Sc$_{4}$Zr$_{2}$Al$_{2}$SiC (I4/mmm, #139)
functional: r²SCAN
bulk modulus: 92 GPa

Cs$_{2}$RbI$_{3}$ (Immm, #71)
functional: SevenNet-0 (machine-learned potential)
bulk modulus: 10 GPa

Ba$_{2}$GaAsP (Pmmn, #59)
functional: GGA-PBEsol
bulk modulus: 37 GPa

CdCuSi$_{2}$P$_{4}$ (I-4, #82)
functional: r²SCAN
bulk modulus: 90 GPa

TlHfS$_{2}$F (P2$_{1}$/m, #11)
functional: SevenNet-l3i5 (machine-learned potential)
bulk modulus: 28 GPa

Eu$_{2}$Zn$_{3}$In (Cm, #8)
functional: PET-OMat-S (machine-learned potential)
bulk modulus: 41 GPa

TiTaNb$_{3}$ (C2/m, #12)
functional: MACE-MPA-0 (machine-learned potential)
bulk modulus: 152 GPa

FeNi5 (Pmmm)
functional: EAM (force field)
bulk modulus: 219 GPa

LaY$_{3}$O$_{6}$ (Cm, #8)
functional: HSE
bulk modulus: 118 GPa

Cu$_{2}$AgSn$_{3}$Sb$_{3}$ (R3, #146)
functional: rVV10
remark: doubtful
bulk modulus: 22 GPa

LuCuCoP$_{2}$ (I-4m2, #119)
functional: MACE-MPA-0 (machine-learned potential)
bulk modulus: 148 GPa

GeTe (P2$_{1}$, #4)
functional: rVV10
bulk modulus: 28 GPa
experimental value: GeTe (R3m): bulk modulus 36.7 GPa (resonant ultrasound spectroscopy at room temperature)

V5Al4 (I4/mmm)
functional: PET-OMat-S (machine-learned potential)
bulk modulus: 134 GPa

NaBa$_{2}$O$_{6}$At (Fm-3m, #225)
functional: PET-MAD-S 1.6+D3(BJ) (machine-learned potential)
bulk modulus: 86 GPa

ordered Hf$_{0.5}$Ti$_{0.5}$Te$_{2}$ (P2/m, #10)
functional: optB88-vdW
bulk modulus: 30 GPa

CoIn$_{8}$ (P-62m, #189)
functional: GGA-PBEsol
bulk modulus: 55 GPa